DFT results

formula, space group, case, theory, result, experiment
Mn6InSb, P-6m2, -, r2SCAN meta-GGA, largest atomic moment 3.96 μB; magnetisation 0.68 T; size of the spin polarisation at Fermi level 12 %; lead of parallel spins over the best other order -37 meV per magnetic atom, -
Th2HfO6(0001) surface, P-3m1, -, r2SCAN meta-GGA, surface energy 0.79 J/m², -
Fe2GaCrO6, Cm, -, r2SCAN+U, bulk modulus 171 GPa, -
Cs4AsS5, C2/m, -, HSE06 hybrid DFT, computed band gap 2.48 eV, -
La2MgSnTe6, P21/c, -, r2SCAN+rVV10, energy of formation -1.22 eV per atom, -
RhVO4, Pnc2, -, SCAN, energy of formation -1.91 eV per atom, -
Nb10V14InSn7H2, Cmmm, -, r2SCAN meta-GGA, volume 16.3 Å³ per atom, -
HfV2, I41/amd, no spin, r2SCAN meta-GGA, volume 16.2 Å³ per atom, HfV2 (Fd-3m): volume = 16.80 Å³/atom (diffraction)
SrNb, P21/c, -, r2SCAN meta-GGA, density 4.17 g/cm³; energy above competing phases 59 meV/atom; cohesive energy 4.05 eV/atom; states at Fermi level 0.90 per eV per atom, -
NaCaNi2Ti8N12(100) surface, C2/m, -, r2SCAN meta-GGA, surface energy 0.84 J/m², -
MgNiTi4N6, P21/m, -, r2SCAN meta-GGA, bulk modulus 229 GPa, -
Fe2OsAl, Pmmm, -, r2SCAN meta-GGA, density 10.58 g/cm³; cohesive energy 5.44 eV/atom; states at Fermi level 0.466 per eV per atom, -